[r2SCAN meta-GGA] GdLaSi4 [I-4m2, No. 119]: net moment = 1.2 μB/atom
[r2SCAN meta-GGA] TiNbCrN3 [P-3m1, No. 164], 0% unlike-species pairs, P-3m1 ordering: net moment = 0.4 μB/atom
[r2SCAN meta-GGA] Mn2Au [Cmcm, No. 63]: net moment = 0.0 μB/atom
[PBE+U] La2Mn2O3Se2 [I4/mmm], -3% uniaxial strain along [100]: net moment = 0.0 μB/atom
[PBE+U] Mn2Se3O9 [P6_3/m, No. 176]: net moment = 0.6 μB/atom
[r2SCAN meta-GGA] EuTlSSe [R3m, No. 160], keeping the YbTlSSe lattice: net moment = 1.6 μB/atom
[PW91] MnNbAs2 [P-3m1], +2% biaxial strain in the (0001) plane, other dimensions held: net moment = 0.6 μB/atom
[r2SCAN meta-GGA] L12 CoNi3 [Pm-3m]: net moment = 1.0 μB/atom; vs observed: CoNi3 (alloy, Fm-3m): saturation moment per atom 0.9625 μB (magnetic induction)